Simulation summary

1. Na$_3$AgO [No. 221], (001) in-plane biaxial strain of -1.6%: HSE06@PBE calculated minimum direct energy gap 1.378 eV
2. CuPt-ordered InAlP2 [R3m], +2.25% uniaxial strain along [11-20]: HSE06@PBE calculated bandgap energy 1.97 eV; vs measured: In0.5Al0.5P (zincblende random alloy, F-43m): smallest direct gap 2.6 eV (film, low-temperature optical absorption)
3. Sc3InYN5 [R3m]: PBE CBM effective mass 0.36 m₀
4. AlGaMgS$_4$, free-standing 2D crystal: HSE06 (remark: doubtful) vacuum work function 7.68 eV
5. GaScO$_3$ [No. 161], in the unit cell of GaAlO$_3$: PBEsol nearest-neighbor distance averaged over all atoms 1.867 Å, average distance from the Sc site to its 6 nearest neighbors 2.035 Å
6. YInB$_2$N$_4$ [No. 8]: PBEsol cell volume per atom 12.3 Å³ per atom
7. Mg$_2$CdZnO$_4$ [No. 99]: PBEsol lattice parameter a 3.101 Å, unit-cell parameter c 8.776 Å, density ρ 5.715 g/cm^3, nearest-neighbor distance averaged over all atoms 2.095 Å
8. WTaSeTe$_3$ [No. 156]: r2SCAN+rVV10 D(E) averaged from about 0.2 eV below to about 0.2 eV above E$_F$ 0.497 states/eV per atom
9. HfSiO$_4$ [No. 65], sheared by +3% between the [010] and [100] axes: PBEsol CBM effective mass 0.53 m₀
10. PbBe2Ge2 [P4/nmm], +1.5% uniaxial strain along [100]: PET-OMAD-S (machine-learned potential) cell volume per atom 16.8 Å³ per atom
11. Sn3SSeTe [P3m1, No. 156]: r2SCAN density ρ 5.803 g/cm^3, nearest-neighbor distance averaged over all atoms 2.906 Å, lattice parameter a 4.275 Å, unit-cell parameter c 10.75 Å, average distance from the Sn site to its 6 nearest neighbors 3.060 Å
12. hexagonal CrSi$_2$, +2.4% [0001] uniaxial strain: GW (G₀W₀@PBE) calculated bandgap energy 0.52 eV; vs measured: unstrained CrSi2 (C40, P6222): band gap 0.35 eV (thermal gap, resistivity and Hall effect)